DFT results

| Formula | Symmetry | Case | experiment | Theory | Remark | Result |
|---|---|---|---|---|---|---|
| (001) La5PSe4 surface | I4/mmm, No. 139 | - | - | RPBE | - | E_ads(N) from RPBE 0.29 eV |
| GaCdAgTe3 | Cm, No. 8 | - | - | r2SCAN+rVV10 | - | V/N 31.7 Å3/atom |
| BeSiSb2 | I-42d, No. 122 | - | - | r2SCAN+rVV10 | - | total magnetic moment per atom 0.00 μ_B/atom |
| Zr4SiN2 | Cmcm, No. 63 | He_i defect | - | r2SCAN | - | Eb of one added He atom -3.06 eV; ΔV on adding one He atom 5.4 Å³; difference in total cell magnetic moment (with minus without one interstitial He atom) 0.00 μB |
| Ta4GaC3 | P63/mmc | interstitial F | - | r2SCAN | - | Eb of one added F atom 2.14 eV; ΔV on adding one F atom 6.6 Å³; difference in total cell magnetic moment (with minus without one interstitial F atom) 0.00 μB |
| La3Ir2 | R-3 | - | - | r2SCAN | the magnetic order is undecided | maximum magnetic moment on an individual atom 0.02 μB; magnetization 0.01 T |
| Sr16Y8Ta7VO48 | I4/m | - | - | HSE06 | - | bandgap calculated with spin–orbit coupling (SOC) 3.59 eV |
| MgAg6Al3 | P21/m | (10-4) surface | - | r2SCAN | - | surface energy σ 0.90 J/m² |
| (015) CoSm2C surface | Immm, No. 71 | - | - | r2SCAN | - | E_vac − EF 3.01 eV |
| Zr3O | R32, No. 155 | - | Zr3O (R-3c): volume 17.83 Å³/atom (diffraction) | r2SCAN | - | V/N 18.0 Å3/atom |
| stibnite Sb2S3 | Pnma, No. 62 | - | - | DD-RSH-CAM with spin-orbit coupling | - | theoretical DD-RSH-CAM minimum direct gap minus fundamental gap 0.09 eV |
| Hf5N4 | I4/m, No. 87 | spin-unpolarized | - | r2SCAN | - | D_calc 13.62 g/cc; atomisation energy per atom 7.37 eV per atom; density of states at the Fermi energy 0.431 per eV per atom |
| Y3ThP4 | Cmmm | - | - | r2SCAN+rVV10 | - | D_calc 5.54 g/cc; signed distance to the hull of all other phases (positive above) 2 meV per atom; atomisation energy per atom 6.06 eV per atom; density of states at the Fermi energy 0.21 per eV per atom |
| hexagonal InSc3 | - | - | - | r2SCAN | - | mean E_vac for a set of vacancies 1.78 eV |
| AlZr3N4 | Pm-3m | (110) surface | - | r2SCAN+rVV10 | - | surface energy σ 1.48 J/m² |
| Ta4SiC2 | Cmcm, No. 63 | dilute limit of Cu doping | - | r2SCAN | - | enthalpy of solution of Cu 0.06 eV; dissolution energy of copper at saturation 0.25 eV; Cu-induced volume change per dopant atom -0.5 Å³; heat of solution at saturation minus that from the element 0.19 eV |
| Mn3Co4Al | I4/mmm | (103) surface | - | r2SCAN | - | surface energy σ 2.63 J/m² |
| Cd2Sn2Sb3P | C2 | - | - | HSE06 | - | V/N 32.2 Å3/atom |
| beta-InSe | - | - | density 5.55 g/cm³ (hexagonal) | LDA | - | D_calc 5.74 g/cc; signed distance to the hull of all other phases (positive above) -20 meV per atom |
| Sn7W8TcO32 | C2 | (110) surface | - | r2SCAN | perhaps lowered by a distortion | surface energy σ 0.42 J/m² |
| ZrSi2O6 | C2/c | - | - | HSE06 | - | V/N 12.9 Å3/atom |
| (311) ordered Sr0.5Ca0.5Al2 surface | F-43m, No. 216 | - | - | r2SCAN | - | surface energy σ 0.88 J/m² |
| (20-21) Sn2Mo surface | P6222, No. 180 | - | - | r2SCAN | - | surface energy σ 1.15 J/m² |
| (10-1) Au5Sr7 surface | C2/m, No. 12 | - | - | r2SCAN | - | surface energy σ 0.51 J/m² |
| NiV2O6 | P-1 | - | - | r2SCAN+U+rVV10 | - | formation energy from the elements -2.09 eV per atom |
| CuNbZr | P4/nmm, No. 129 | - | - | r2SCAN | - | V/N 17.5 Å3/atom |
| ScNiB4 | Pbam | (041) surface, no spin | - | r2SCAN | - | E_vac − EF 4.45 eV |
| GdB2O4(OH) | P21 | - | - | HSE06 | - | theoretical minimum vertical gap between the valence and conduction bands 6.82 eV; bandgap calculated with spin–orbit coupling (SOC) 6.65 eV |
| (130) Zr3CBi surface | Cmcm, No. 63 | - | - | r2SCAN+rVV10 | - | surface energy σ 1.51 J/m² |
| PbAlO(BO3) | Pnma | (101) surface | - | r2SCAN | - | valence band maximum below the vacuum level 5.42 eV |
| Ga2Cu2ZrHf | P-6m2, No. 187 | - | - | r2SCAN | - | elastic shear modulus 89 GPa; Young's modulus 220 GPa |
| inverse spinel In2MgS4 | Imma, No. 74 | - | In2MgS4 (spinel, Fd-3m): density 4.132 g/cm³ (X-ray density) | r2SCAN | - | D_calc 4.08 g/cc; signed distance to the hull of all other phases (positive above) -8 meV per atom; atomisation energy per atom 3.65 eV per atom |